Simulation summary

formula & space group & system & method & net moment [μB/atom] & measured \\
\hline
iron gold oxide (Fe$_{3}$Au$_{3}$O$_{8}$) & R32 & -2% biaxial strain in the (0001) plane & DFT (PBE) & 0.57 & - \\
ZnCr2Se4 & Fd-3m & -2.4% uniaxial strain along [111] & HSEsol & 0.86 & unstrained ZnCr2Se4 (spinel, Fd-3m): saturation moment per atom = 0.82 μB (in a saturating field, 5 K, magnetometry) \\
sodium iron oxide (NaFeO$_{2}$) & C2/m & -1% biaxial strain in the (001) plane & DFT (PBEsol) & 0.00 & unstrained NaFeO2 (R-3m): saturation moment per atom = 1.25 μB (in a saturating field, pulsed-field magnetization to 25 T) \\
S$_{3}$SeSnV & P3m1 & -1.2% uniaxial strain along [1-100] & PBE+D3(BJ) & 0.18 & - \\
MnInAl & Fmmm & -0.8% biaxial strain in the (010) plane & DFT (PBEsol) & 0.46 & - \\
FeCoPt & I4mm & - & revTPSS & 1.65 & - \\
Ag-Cu-Co compound AgCu$_{2}$Co$_{2}$ & R3m & on the lattice of AgCu2Al2 & DFT (PBE) & 0.69 & - \\
palladium manganese antimonide (PdMnSb) & I$\bar{4}$m2 & on the lattice of CuMnSb & DFT (PBEsol) & 0.00 & unstrained PdMnSb (C1b, F-43m): saturation moment per atom = 1.32 μB \\